DFT results

Re2W2Se7Te (space group Pm) | r2SCAN+D3(BJ) | atomic volume 20.9 Å^3/atom
rock-salt InP (space group Fm-3m) | PET-MAD-S 1.6 (machine-learned potential) | G_Hill 49.91 GPa | Hill-averaged Young's modulus 123.5 GPa | elastic modulus C11 158.1 GPa | elastic modulus C12 38.45 GPa | elastic modulus C44 44.20 GPa | polycrystalline Poisson's ratio ν (Hill average) 0.237; vs experiment: InP (F-43m): shear modulus = 34.3 GPa (isotropic average of measured elastic constants), Young's modulus = 89 GPa, Poisson's ratio = 0.36
CrAgS2 (space group R3m) | GGA-PBE | highest spin moment of any atom 2.672 μ_B; vs experiment: ordered moment = 2.66 μB (for Cr, 1.5 K, neutron powder diffraction)
CdHgS2 (space group P63mc) | B3PW91 | theoretical lowest direct bandgap 1.346 eV